According to GGA-PBE, Li2FeSe3 [Cm] has a magnetization M of 0.0 μ_B/atom.

According to r²SCAN, YCu6Al6 [Immm, orthorhombic] has a DOS near EF (about ±0.4 eV) of 0.262 states/eV per atom.

At the GGA-PBE level, TaV3O8 [Cmmm] (-0.8% biaxial strain in the (100) plane) (remark: doubtful: the average over energy may be far from the value at the Fermi level itself, and can even change the other way) shows a DOS near EF (about ±0.4 eV) of 0.391 states/eV per atom and a spin polarization ratio near the Fermi energy of 94.76 %.

According to rev-vdW-DF2, MoTeO6 [Pmn21] (-1.5% biaxial strain in the (010) plane, other dimensions held) (remark: doubtful) has a DOS near EF (about ±0.4 eV) of 0.159 states/eV per atom.

At the PET-MAD-S 1.6 (machine-learned potential) level, PtSn4 [Ccce] (+1.5% uniaxial strain along [001]) shows a strain energy of 1.221 meV per atom and a longitudinal stress in uniaxial tension (+) or compression (−) of 1.139 GPa.

At the GGA-PBE level, Tm2RuCo2Si5 [Ibam, orthorhombic] shows a volume of 15 Å^3/atom.

According to DFT-LDA, CdZnTe2 [R-3m, rhombohedral] has a DOS near EF (about ±0.2 eV) of 0.443 states/eV per atom and an average Fermi velocity of 5.839 10⁵ m/s.

According to PET-MAD-S 1.6 (machine-learned potential), Hg6S3Se2Te [P3m1, trigonal] has a GH of 13.61 GPa, a Young's modulus (Voigt–Reuss–Hill average) of 37.30 GPa, a second-order elastic constant C11 of 65.96 GPa, a second-order elastic constant C12 of 40.50 GPa, a second-order elastic constant C13 of 34.27 GPa and a second-order elastic constant C33 of 81.85 GPa.

According to GGA-PBEsol, CdZnW2O8 [P2, monoclinic] (+3% (100) biaxial strain) has a longest center-to-vertex distance in the O coordination polyhedron of 2.421 Å and a (100) out-of-plane strain of -2.993 %.

At the DFT-LDA level, bcc niobium shows a volume of 17 Å^3/atom. When Nb (Im-3m) is measured, the volume is 18.07 Å³/atom (diffraction).

At the DFT-LDA level, AsGaSe2Te [R3m] shows a DOS near EF (about ±0.2 eV) of 0.122 states/eV per atom.

According to PET-MAD-S 1.6 (machine-learned potential), Si3Ge5 [Cm, monoclinic] has a formation energy per atom of 0.0 eV atom⁻¹.

According to GGA-PBEsol, ZnTlGe [P63mc, hexagonal] (same cell size and shape as LiTlGe) has a DOS near EF (about ±0.2 eV) of 0.415 states/eV per atom.

According to GGA-PBE, cubic hafnium oxide [Fm-3m, cubic] has a formation energy per atom of -3.5 eV atom⁻¹. Measurements on HfO2 (monoclinic, P21/c) find a formation enthalpy of -1144.7 kJ/mol, or -3.9547 eV/atom (298 K).

According to WC, NbTiSiGe [Pmmm, orthorhombic] (at a pressure of 5 GPa) has a DOS near EF (about ±0.2 eV) of 0.595 states/eV per atom and an average Fermi velocity of 4.648 10⁵ m/s.

According to PET-OMat-S (machine-learned potential), RuCoIrSi6 [Imm2] has a GH of 60.78 GPa, a Young's modulus (Voigt–Reuss–Hill average) of 162.7 GPa, an isotropic Poisson ratio (VRH) of 0.339, a vL (polycrystal) of 6.084 km s⁻¹, a S-wave velocity of the polycrystalline material of 3.006 km s⁻¹ and an elastic Debye temperature θD of 414.1 K.

At the GGA-PBEsol level, Sc3BSn [Pm-3m, cubic] shows a lowest zone-center optical phonon frequency (negative if imaginary) of 127.5 cm⁻¹.

At the optB88-vdW level, WMoAsP [Pmm2] (+1.5% uniaxial strain along [010]) shows a DOS near EF (about ±0.4 eV) of 0.478 states/eV per atom.

According to r²SCAN, a sheet of Si3C5 (+0.8% biaxial strain in its plane) has a strain energy of 1.847 meV per atom and a mean normal membrane stress (tension positive) of 2.321 N/m.

According to MACE-MPA-0 (machine-learned potential), AuCu3-type YTl3 [Pm-3m] has a volume of 27 Å^3/atom. Experiment gives it a volume of 25.71 Å³/atom (diffraction).

At the MACE-MPA-0 (machine-learned potential) level, CoPtPd2Si4 [Pm, monoclinic] (uniaxial [010] strain of +1%) shows a strain energy of 0.363 meV per atom and a longitudinal stress in uniaxial tension (+) or compression (−) of 0.830 GPa.

According to r2SCAN+rVV10, Sr2TiNbO6 [I4/m, tetragonal] (-1.5% (001) biaxial strain) has a DOS near EF (about ±0.2 eV) of 0.215 states/eV per atom.

According to PET-OMAD-S (machine-learned potential), zircon-type LuPO4 [I41/amd] has a lowest zone-center optical phonon frequency (negative if imaginary) of 95.27 cm⁻¹.

According to GGA-PBEsol, Cu [Fm-3m] has a DOS near EF (about ±0.2 eV) of 0.299 states/eV per atom, an average Fermi velocity of 10.85 10⁵ m/s, a GH of 60.63 GPa, a Young's modulus (Voigt–Reuss–Hill average) of 162.5 GPa, a second-order elastic constant C11 of 212.1 GPa and a second-order elastic constant C12 of 148.6 GPa. Experiment gives it a shear modulus of 46 GPa (fcc), a Young's modulus of 129.8 GPa (fcc), a C11 of 168.4 GPa (single crystal, 300 K, adiabatic) and a C12 of 121.4 GPa (cubic, single crystal, 298 K).